In2 Pt2 Sr1 (space group C2/m)
functional: DFT-HSE06
remark: doubtful: it includes the strain energy of another functional's geometry
E_form: -0.8 eV/atom

VNiGa2 (space group P4/mmm), (110) surface, 7.7 Å film
functional: DFT-r2SCAN
average nearest-neighbor distance: 2.468 angstrom
vertical distance between the film's topmost and bottommost nuclei: 6.066 angstrom
shortest interatomic distance: 2.410 angstrom

hexagonal cadmium telluride, Mn dopant on a Cd site, 1 out of 18
functional: DFT-HSE06
calculated largest gap near E_F: 1.619 eV
calculated HOMO-LUMO gap: 1.619 eV
total magnetic moment per cell: 5 Bohr magnetons
maximum atom-resolved spin moment: 4.608 Bohr magnetons
observed: CdTe (P63mc): band gap = 1.47 eV (film, UV-Vis absorption)

In2ZrTe3 (space group C2/m), (010) surface, 6.4 Å film
functional: DFT-r2SCAN
electron affinity χ: 4.4 eV

Cu4 Na1 S3 Se1 (space group P3m1)
functional: DFT-r2SCAN
remark: doubtful: the cell and its end members may not have kept one structure
energy relative to the composition-weighted average of NaCu4S4 and NaCu4Se4 in their P-3m1 forms: -3.997 meV/atom

vanadium aluminum carbide MAX phase (space group P6_3/mmc), Ag dopant on an Al site, 1 out of 8
functional: r2SCAN+SOC
density of states within about 0.4 eV of the Fermi energy: 0.572 states/eV per atom

Hf5Ru4Ni (space group P4/mmm), (101) surface, 12.5 Å film
functional: MACE-MPA-0 (machine-learned potential)
remark: doubtful: the cells may differ in a second way, such as a distortion that only some of them made, so their differences needn't come from the stated change
surface energy: 2.5 J/m²

Al1 Sr1 (space group Cmcm)
functional: DFT-PBEsol
density of states within about 0.4 eV of the Fermi energy: 0.739 states/eV per atom

NaYSSe (space group R3m), (11-20) surface, 8.0 Å film
functional: HISS
calculated E_g (direct): 3.576 eV

MoNi2Zn (space group P4/mmm), (110) surface, 9.3 Å film
functional: PET-OMat-S (machine-learned potential)
surface energy: 2.2 J/m²

Co1 Rh4 V4 (space group I4/mmm)
functional: DFT-PBEsol
calculated bandgap energy: 0.0 eV

chalcopyrite copper gallium selenide (space group I-42d)
functional: evGW0@r2SCAN
calculated largest gap near E_F: 0.773 eV
calculated HOMO-LUMO gap: 0.773 eV
observed: band gap = 1.68 eV (chalcopyrite, 300 K)

Rh2O3(II)-type Fe2O3 (space group Pbcn), (100) surface, 13.8 Å film
functional: DFT-HSE06
maximum atom-resolved spin moment: 4.189 Bohr magnetons

Cu1 Na1 O16 P6 (space group C2/m)
functional: DFT-HSE06
D_calc: 2.984 g/cc
average nearest-neighbor distance: 1.568 angstrom
cell parameter a: 16.82 angstrom
b-axis length: 4.828 angstrom
c-axis lattice parameter: 7.661 angstrom
∠(a, c) of the conventional cell: 109.0 °

Al5 As6 Ga3 Sb2 (space group Cm), Sn dopant on a Sb site (next to 3 Al and 1 Ga), 1 out of 6
functional: DFT-r2SCAN
ΔE_sub: 1.2 eV

Al4 Cu1 Ru1, (100)-oriented film, around 12 angstroms thick, outermost aluminum swapped out for gallium
functional: HISS
calculated bandgap energy: 0.0 eV